{"formula": "wurtzite MgTe", "sg": "P6₃mc, #186", "case": "2 GPa", "experiment": "MgTe (P63mc) at ambient pressure: volume = 33.00 Å³/atom (diffraction)", "xc": "sX-LDA", "volume [Å³/atom]": 30}
{"formula": "PdF₃", "sg": "R3̄c, #167", "experiment": "volume = 12.78 Å³/atom (diffraction)", "xc": "MACE-MPA-0 (machine-learned potential)", "volume [Å³/atom]": 15}
{"formula": "Pt₄Pd₃Al", "sg": "I4/mmm, #139", "xc": "r²SCAN+D3(BJ)-ATM+SOC", "volume [Å³/atom]": 15}
{"formula": "KInSe₂", "sg": "I4̄m2, #119", "experiment": "KInSe2 (C2/c): volume = 31.17 Å³/atom (diffraction)", "xc": "PET-OMat-S+D3(BJ) (machine-learned potential)", "volume [Å³/atom]": 29}
{"formula": "CsAlC₂O₆", "sg": "R3̄, #148", "xc": "r2SCAN", "volume [Å³/atom]": 13}
{"formula": "Lu₄C₂SbAs", "sg": "P6̄m2, #187", "xc": "MS-PBEl", "volume [Å³/atom]": 19}
{"formula": "CuPt-type In₀.₅Al₀.₅P", "case": "(0001) biaxial strain, ε = -3%", "xc": "r2SCAN", "volume [Å³/atom]": 22}
{"formula": "HfPtSi", "sg": "F-43m", "experiment": "HfPtSi (Pnma): volume = 15.91 Å³/atom (diffraction)", "xc": "r2SCAN", "volume [Å³/atom]": 19}
{"formula": "TaSi₃C₄", "sg": "R3m, #160", "xc": "MACE-MPA-0 (machine-learned potential)", "volume [Å³/atom]": 11}
{"formula": "MnGa", "sg": "P2₁3, #198", "case": "10 GPa", "xc": "HSE06", "volume [Å³/atom]": 14}
{"formula": "Ti₃Au₂NiInAl₂", "sg": "Amm2, #38", "xc": "r2SCAN", "volume [Å³/atom]": 16}
{"formula": "ZrNb₂Al₂", "sg": "P4/mbm, #127", "xc": "vdW-DF2", "volume [Å³/atom]": 19}
{"formula": "Cu₂SiO₃", "sg": "Cmc2₁, #36", "case": "(100) biaxial strain, ε = +1.6%", "xc": "r²SCAN+D3(BJ)", "volume [Å³/atom]": 13}
{"formula": "ordered Ge₀.₂Si₀.₈C", "sg": "Imm2, #44", "xc": "PET-OMAD-S (machine-learned potential)", "volume [Å³/atom]": 11}
{"formula": "LaZn₃Al", "sg": "I4mm, #107", "xc": "PBEsol", "volume [Å³/atom]": 19}
{"formula": "BAsO₄", "sg": "F4̄3m, #216", "experiment": "BAsO4 (P3121): volume = 10.25 Å³/atom (diffraction)", "xc": "r2SCAN", "volume [Å³/atom]": 15}